Simulation summary

## 6H-Ba4Ta2O9 [P63/m]
r2SCAN+rVV10 results
magnetization M: 0.0 μ_B/atom

## tellurobismuthite (Bi2Te3)
r2SCAN+D4 results
E_f(V_Te) at the surface: 1.65 eV

## HgZn3Te4 [Pmn21], Sn replacing Te
the study of a defect (r2SCAN+rVV10, against HSE06's band edges) results
E_form (mid-gap Fermi level, growth conditions favoring the defect): 2.35 eV
defect formation energy at mid-gap on the lowest-energy site under the most favorable growth conditions: 2.35 eV

## LaPb2Bi2 [Cmcm]
r2SCAN+rVV10 results
formation energy from the elements: -0.5 eV per atom

## CuHg2GaS4 [I-4]
r2SCAN+rVV10 results
magnetization M: 0.0 μ_B/atom

## Pt5Ge2 [C2/c], (310) surface
DFT-PBEsol results
work function Φ: 5.2 eV

## ZrPd6Au5 [Cmmm]
DFT-r2SCAN results
formation energy from the elements: -0.4 eV per atom

## Ag3SbTe2S2 [C2]
DFT-HSE06 results
computed band gap Eg: 1.0 eV

## LiGaS2 [Pna21]
DFT-HSE06 results
computed minimum direct band gap: 4.25 eV
computed Eg (with SOC): 4.23 eV
observed: band gap 4.15 eV, band gap 3.93 eV (300 K, optical absorption)

## Mg4Te3S [Pmm2]
r2SCAN+rVV10 results
remark: without LO-TO splitting
highest phonon wavenumber at q = 0 (without LO–TO splitting): 325 cm-1

## Sc5S2 [C2/c], (311) surface
r2SCAN+rVV10 results
surface formation energy: 1.3 J/m^2

## Pt3Se4 [R-3m], (0001) facet
BEEF-vdW, on RPBE's structures results
BEEF-vdW oxygen adsorption energy E_ads: 1.91 eV
ΔE_OOH* (BEEF-vdW): 4.16 eV
ΔE_O* − ΔE_OOH* (BEEF-vdW): -2.25 eV

## Sc4TiCo5 [P4/mmm]
DFT-r2SCAN results
cell volume per atom: 15 Å3/atom

## Rh2TaGa [I4/mmm]
DFT-r2SCAN results
bulk modulus B0: 243 GPa

## Ag2MgSiTe4 [I-4], neutral Ag vacancy
r2SCAN+rVV10 results
vacancy-induced Δμ_tot: 0.00 μB

## La6Co13Bi [I4/mcm], (001) facet
DFT-r2SCAN results
surface formation energy: 0.7 J/m^2